CdGa2AsPO7 (R3, rhombohedral) / TM / average electron effective mass: 0.81 mₑ
BiSc3O6 (R-3, rhombohedral) / DFT (LDA) / average electron effective mass: 1.79 mₑ
Au3PTe2S2 (Pc, monoclinic) / DFT (PBEsol) / average electron effective mass: 0.53 mₑ
ilmenite-type MgGeO3 (R-3), -0.5% uniaxial strain along [1-100] / optPBE-vdW / average electron effective mass: 0.34 mₑ
CuAu-type InGaP2, ε_biax = -1.2% in the (001) plane / mBJ (remark: doubtful) / average electron effective mass: 0.16 mₑ; vs measured: InGaP2 (alloy, F-43m): electron mass 0.092 m_e (film, optically detected cyclotron resonance)
Cs8SeSTe2 (P2/m, monoclinic) / SCAN+rVV10 / average electron effective mass: 0.33 mₑ
C6H5FN2 (P-1, triclinic) / r2SCAN+D4 (remark: doubtful) / average electron effective mass: 5.07 mₑ
α-nitrogen (N), pressure: 1.5 GPa / DFT (LDA) / average electron effective mass: 1.16 mₑ
PbSrAsBr (R3m, rhombohedral) / rev-vdW-DF2 / average electron effective mass: 0.26 mₑ
LiC2Se2 (C2/m) / hybrid DFT (HSE06) / average electron effective mass: 0.59 mₑ
Na2ScBiSe2S2 (P2/m, monoclinic) / DFT (r2SCAN) (remark: doubtful) / average electron effective mass: 0.80 mₑ
La2CdO4 (Cmce, orthorhombic) / DFT (PBEsol) / average electron effective mass: 0.44 mₑ
B2 strontium monoxide, pressure: 15 GPa / PBEsol+D3 / average electron effective mass: 0.42 mₑ; vs measured: SrO (Fm-3m) at ambient pressure: electron mass 0.77 m_e (polaron, Hall mobility)
C10Cl4N4S4 (P2_1/c, monoclinic) / DFT (r2SCAN) (remark: doubtful) / average electron effective mass: 4.46 mₑ
MgAg2SnS4 (P-42m, tetragonal) / OFR2 / average electron effective mass: 0.16 mₑ
Mg2Al2Se5 (P-3m1, trigonal), under +1.5% shear between [1-100] and [0001] / DFT (r2SCAN) / average electron effective mass: 0.21 mₑ
Ba5SrTi4O14 (Amm2, orthorhombic) / DFT (PBEsol) / average electron effective mass: 0.61 mₑ
Mg2TaN3 (Cmce, orthorhombic) / DFT (PBEsol) / average electron effective mass: 0.37 mₑ
triclinic tetrathiafulvalene (C6H4S4), pressure: 3 GPa / HSE06+D3 (remark: doubtful) / average electron effective mass: 1.91 mₑ
C4H6N2O4 (P-1, triclinic), pressure: 1 GPa / rVV10 (remark: doubtful) / average electron effective mass: 5.57 mₑ
CsIO3 (R3m), -2.4% biaxial strain in the (0001) plane, other dimensions held / mBJ / average electron effective mass: 0.58 mₑ
TaNbI6Br2 (C2, monoclinic), +0.75% uniaxial deformation along [010] / SG4 / average electron effective mass: 1.64 mₑ
CsSrBi (P4/nmm, tetragonal) / DFT (LDA) / average electron effective mass: 0.16 mₑ
K2PdSe2 (Cmc2_1, orthorhombic), using the K2PdS2 cell parameters / DFT (r2SCAN) / average electron effective mass: 0.67 mₑ
Si2H2Cl4 (P2_1/c, monoclinic), +0.5% uniaxial deformation along [001] / hybrid DFT (HSE06) (remark: doubtful) / average electron effective mass: 1.68 mₑ
Ga3Al3Sb2PAs3 (Cm, monoclinic), +3% uniaxial deformation along [100] / DFT (PBEsol) / average electron effective mass: 0.22 mₑ
paratellurite (tellurium(IV) oxide), +3% (001) biaxial strain, out-of-plane dimension fixed / DFT (PBEsol) / average electron effective mass: 0.81 mₑ
GaAlPAs (P3m1) / DFT (PBEsol) / average electron effective mass: 0.10 mₑ
K2Cd2STeSe (Cm, monoclinic), ε_biax = -0.75% in the (001) plane / DFT (PBEsol) / average electron effective mass: 0.19 mₑ
Ba3OS2 (P-3m1, trigonal), P3m1 ordering, 17% unlike pairs / DFT (LDA) / average electron effective mass: 0.44 mₑ
C2H3N5O2 (P2_12_12_1, orthorhombic) / HISS (remark: doubtful) / average electron effective mass: 6.76 mₑ
potassium monouranate (K2UO4) (Cmmm, orthorhombic) / r2SCAN+D3(BJ) (remark: doubtful) / average electron effective mass: 8.42 mₑ